DFT results

NbMoAs4 [Cm], -1.2% uniaxial strain along [010]
functional: GGA-PBE
density of states within about 0.2 eV of the Fermi energy: 0.463 states/eV per atom
strain energy Es: 1.297 meV per atom
σ (uniaxial, tension positive): -1.916 GPa

PbGe4SiN8 [C2/m]
functional: rev-vdW-DF2
electron effective mass: 0.15 m_e

GeSiO4 [P-42_1m, #113], +0.5% uniaxial strain along [001]
functional: PET-MAD-S 1.6 (machine-learned potential)
mean atomic volume: 8.6 Å3/atom

Si2GeSn [P3m1, #156], +2.4% biaxial strain in the (11-20) plane
functional: SevenNet-l3i5 (machine-learned potential)
strain energy Es: 9.259 meV per atom
avg. in-plane stress (+ = tension): 2.420 GPa

Zn2SnGeO6 [R3], +3% biaxial strain in the (0001) plane
functional: GGA-PBE
calculated band gap: 0.93 eV

CaMgTe2 [P3m1]
functional: GGA-PBEsol
unit-cell parameter a: 4.737 Å
lattice constant c: 7.840 Å
volumetric mass density: 3.482 g/cm3
average nearest-neighbor distance: 2.846 Å
shortest Mg–X distance (X in the first shell): 2.776 Å
longest Mg–neighbour distance in the first coordination sphere: 2.856 Å

fcc LaH3, +1% uniaxial strain along [110]
functional: MACE-MPA-0 (machine-learned potential)
strain energy Es: 0.390 meV per atom
σ (uniaxial, tension positive): 1.161 GPa

VNbO4 [Cmmm, #65], -0.5% biaxial strain in the (100) plane
functional: GGA-PBEsol
density of states within about 0.2 eV of the Fermi energy: 0.545 states/eV per atom
spin polarization around the Fermi energy: 83.59 %
largest local magnetic moment (spin contribution): 1.771 μ_B

HfMoN2 [P-6m2, #187]
functional: vdW-DF-cx
density of states within about 0.2 eV of the Fermi energy: 0.627 states/eV per atom
mean carrier speed at the Fermi energy: 2.711 10⁵ m/s
Voigt–Reuss–Hill shear modulus: 132.9 GPa
aggregate Young's modulus Y (VRH): 348.5 GPa
elastic stiffness constant C11: 498.5 GPa
elastic stiffness constant C12: 201.3 GPa

HfZrO4 [P-4m2, #115], +3% uniaxial strain along [001], other dimensions held
functional: GGA-PBE
strain energy Es: 6.954 meV per atom
σ (uniaxial, tension positive): 6.590 GPa

MgCdSn2O4 [Pm, #6]
functional: DFT-LDA
calculated band gap: 0.59 eV

orthorhombic Co2Si, spins alternating (010) planes
functional: GGA-PBE
volumetric mass density: 7.625 g/cm3
average nearest-neighbor distance: 2.304 Å
experimental value: Co2Si (Pnma): density = 7.46 g/cm³ (X-ray)

SrCo3Ir4O12 [Im-3]
functional: PBE+U
formation energy per atom: -1.38 eV/atom

CdMn3Te4 [P-3m1], at 1.5 GPa
functional: GGA-PBE
volume strain εV: -2.847 %

SbTe [Fm-3m, #225], started as rocksalt
functional: PBE+D3(BJ)
calculated band gap: 0.00 eV

HfO2 [P42/nmc], -1% biaxial strain in the (001) plane
functional: GW (G0W0@PBE)
calculated minimum direct band gap: 6.160 eV
experimental value: unstrained HfO2 (monoclinic, P21/c): smallest direct gap = 5.61 eV (powder, 300 K, diffuse reflectance)

β-Si3N4, +1.2% biaxial strain in the (0001) plane
functional: MACE-MPA-0+D3(BJ) (machine-learned potential)
remark: without LO-TO splitting
top zone-centre optical mode: 975 cm⁻¹
experimental value: unstrained Si3N4 (P63/m): highest zone-centre phonon = 1047 cm⁻¹ (Raman)

cubic SrTiO3 [Pm-3m], +2% uniaxial strain along [110], other dimensions held
functional: GW (G0W0@PBE)
calculated band gap: 3.23 eV
experimental value: unstrained SrTiO3 (Pm-3m): band gap = 3.2 eV (bulk)

Ta2Nb2Si3Ge [Pm, #6], +1.5% biaxial strain in the (001) plane, other dimensions held
functional: TPSS
density of states within about 0.2 eV of the Fermi energy: 0.417 states/eV per atom

BiSb3Se4Te2, sheet, -0.8% biaxial strain in its plane
functional: PET-MAD-S 1.6 (machine-learned potential)
strain energy Es: 0.872 meV per atom
avg. in-plane σ2D (tension > 0): -0.595 N/m

WVO4 [Cmmm, #65], -1% biaxial strain in the (010) plane
functional: MACE-MPA-0 (machine-learned potential)
remark: doubtful: it relaxed to a cell whose proportions differ from the given one's by over 8%
strain energy Es: 3.223 meV per atom
avg. in-plane stress (+ = tension): -4.544 GPa

MnFe2Ni9 [P4/mmm, #123]
functional: MACE-MPA-0 (machine-learned potential)
lowest zone-centre optic mode frequency (negative when imaginary): 109.0 cm⁻¹

TaRe2 [I4/mmm, #139]
functional: GGA-PBE
mean atomic volume: 15.9 Å3/atom

Heusler Co2FeSn [Fm-3m]
functional: GGA-PBEsol
magnetic moment per atom: 1.41 μB per atom
experimental value: Co2FeSn (Fm-3m): saturation moment per atom = 1.295 μB (film, 5 K, magnetometry)

FeCo2NiB4 [Pm, #6], -3% biaxial strain in the (100) plane
functional: revPBE
magnetic moment per atom: 0.03 μB per atom

Sn2ZnO3 [C2/m, #12]
functional: SevenNet-l3i5 (machine-learned potential)
mean atomic volume: 18.0 Å3/atom

BaSrTi2S6 [P-6m2, #187]
functional: PW91
calculated band gap: 0.00 eV

Cd4SiS6 [Cc, #9]
functional: HSE06+D3(BJ)
calculated band gap: 2.69 eV
experimental value: band gap = 2.75 eV (monoclinic)

KCuVN2 [P-4m2, #115]
functional: DFT-LDA
magnetic moment per atom: 0.02 μB per atom

wurtzite BeO [P6_3mc, #186]
functional: HSE
calculated band gap: 9.51 eV
experimental value: band gap = 10.6 eV

SnSi5C4Ge2 [R3, #146]
functional: mBJ
remark: doubtful
electron effective mass: 0.42 m_e

K2Au2GeSe4 [Fddd, #70]
functional: GGA-PBEsol
remark: doubtful: it includes the strain energy of another functional's geometry
formation energy per atom: -0.58 eV/atom